First-principles data

r2SCAN+U+rVV10 predicts that V₂NbTiO₉F [P4/n, No. 85] has a calculated minimum direct band gap of 2.54 eV.

r2SCAN+U predicts that the (010) surface of La2NiHfO6 [P21/c] (against: GaAs) (remark: about 1.1 eV less on a face of like energy) has a semi-local DFT ionization potential (IP) of 5.91 eV and an electron affinity Eea calculated with a semilocal XC functional of 1.60 eV.

r2SCAN+rVV10 predicts that Mg4CdZnTe2Se4 [P21] has a volume of 27.8 Å³ per atom.

r²SCAN gives BeCN₂ [Pmma, No. 51] a volume of 9.5 Å³ per atom.

HSE06 predicts that Mo₃Nb₈OsO₃₂ [P1, No. 1] has a heat of formation of -2.32 eV per atom.

HSE06 gives InMn₄Cu₇Ge₄Se₁₆ [P1, No. 1] a net spin moment of 0.57 μB per atom.

r2SCAN+rVV10 gives Sr3AsCl3 [Pm-3m] a bulk modulus B0 of 37 GPa.

PBEsol predicts that a (001) slab of Ti₂Hf₂KN₅ [C2/m, No. 12] has a surface energy γ of 0.26 J m⁻².

r2SCAN+rVV10 predicts that Ni₄La₅BaB₄ON₅ [P4/mmm, No. 123] has a net spin moment of 0.00 μB per atom.

r²SCAN gives a (110) slab of NiCu₂Si [Cmce, No. 64] (spin-paired calculation) a work function of 4.77 eV.

r²SCAN gives SnCuIrHf [F4̄3m, No. 216] a volume of 16.7 Å³ per atom.

r2SCAN+rVV10 predicts that a (301) slab of Li₃B₂N₂ [Immm, No. 71] has a work function of 2.81 eV.

r²SCAN gives AlAu₅Ca [I4̄m2, No. 119] a net spin moment of 0.00 μB per atom.

r2SCAN+rVV10 gives HfHg₂Se₂ [P3̄m1, No. 164] a volume of 26.9 Å³ per atom.

r2SCAN+rVV10 gives Y2Ge3Te6 [C2/m] a ρ_calc of 5.72 g/cc, a decomposition energy ΔEd (compound minus competing phases) of 81 meV per atom and a cohesion energy of 3.99 eV per atom.

r²SCAN gives v_O⁰ in ThZn₄Lu₂O₄S₅ [I4̄m2, No. 119] a vacancy-induced change in total magnetic moment of 0.00 μB.

the study of adsorption in HSE06+D4 (starting from r2SCAN+rVV10's structures) predicts that a (110) slab of TlPSeS₂ [Immm, No. 71] has a HSE06-D4 adsorption energy of CO of -0.16 eV.

r2SCAN+U, at the ground state's structure gives YLaI₂Cl₄ [Amm2, No. 38] an estimated energy separation from the Ce³⁺ 5d state to the conduction band minimum of 0.34 eV.

r²SCAN predicts that a (110) slab of Rh₅Mg₈ [Fd3̄m, No. 227] has a work function of 3.54 eV.

r²SCAN gives RuZn₅Mg₁₀F₃₂ [Pmmm, No. 47] a net spin moment of 0.00 μB per atom.

PBEsol gives LaAs₂ [P2₁/c, No. 14] a volume of 24.2 Å³ per atom. In experiments on LaAs2 (Cc), the volume is 24.90 Å³/atom (295 K, diffraction).

r²SCAN predicts that Mo₃Li₂Se₄ [R3̄, No. 148] has a calculated Eg of 1.48 eV.

r²SCAN predicts that AlIn₂Tl₃Cl₁₈ [P2₁2₁2, No. 18] has a net spin moment of 0.00 μB per atom.

r²SCAN predicts that Sn₂BaRb₂O₆ [I4/mmm, No. 139] has a heat of formation of -1.94 eV per atom.

HSE06 predicts that BiCsO₃ [Fd3̄m, No. 227] has a calculated Eg of 0.56 eV.

G0W0 from r2SCAN predicts that WK₂O₄ [C2/m, No. 12] (start: r²SCAN) has a lowest direct r2SCAN+G0W0 bandgap of 7.55 eV and a lowest direct bandgap relative to the fundamental bandgap (one-shot GW from r2SCAN) of 0.22 eV.

HSE06 predicts that TlCaF₅·H₂O [Cm, No. 8] has a calculated Eg of 3.35 eV.

r2SCAN+rVV10 predicts that AsON [I2₁2₁2₁, No. 24] has a heat of formation of -0.25 eV per atom.

G0W0 with spin-orbit coupling predicts that AlRb₃O₃ [P2₁/c, No. 14] has a calculated Eg of 4.87 eV.

r2SCAN+rVV10 predicts that RuNa₄H₆ [P4/mnc, No. 128] has a ρ_calc of 2.31 g/cc, a decomposition energy ΔEd (compound minus competing phases) of 19 meV per atom and a cohesion energy of 2.62 eV per atom.

r²SCAN gives ScMg7 [P-43m] a ρ_calc of 1.96 g/cc, a decomposition energy ΔEd (compound minus competing phases) of 16 meV per atom, a cohesion energy of 2.00 eV per atom and a Fermi-level density of states of 0.64 per eV per atom.

r2SCAN+U predicts that Cu₃Ba₄O₇ [P4₂/mmc, No. 131] has a heat of formation of -1.98 eV per atom.